First-principles data

- braunite Mn$_7$SiO$_{12}$: r2SCAN0 volume 10.2 Å³/atom; vs experimental value: volume 10.38 Å³/atom (diffraction)
- D023 HfAl3 in I4/mmm: DFT (PBE) volume 17.2 Å³/atom
- SrMgSnSe4 in Fdd2: LAK volume 30.3 Å³/atom; vs experimental value: volume 28.47 Å³/atom (293 K, diffraction)
- SbSeI in Pnma: DFT (PBE) volume 36.1 Å³/atom; vs experimental value: volume 31.15 Å³/atom (diffraction)